Lu3InO6 (R-3, no. 148) | GGA-PBEsol | volume: 14 Å³ per atom
Y3Cu4Si3Ge (Imm2, no. 44) | GGA-PBEsol | volume: 16 Å³ per atom
Mo6NiRh (Pm-3) | PET-OMat-S (machine-learned potential) | volume: 15 Å³ per atom
IrCo4Pt (P-3m1, no. 164) | r²SCAN | volume: 12 Å³ per atom
CoAg (P-3m1, no. 164) | EAM (force field) | volume: 14 Å³ per atom
YPb3 (Pm-3m) | OFR2 | volume: 28 Å³ per atom; vs measured: volume 27.89 Å³/atom (diffraction)
W3Ta3Al2 (Pmm2) | r2SCAN+SOC | volume: 16 Å³ per atom
MgPd7Sb2As2 (C2/m, no. 12) | r²SCAN | volume: 19 Å³ per atom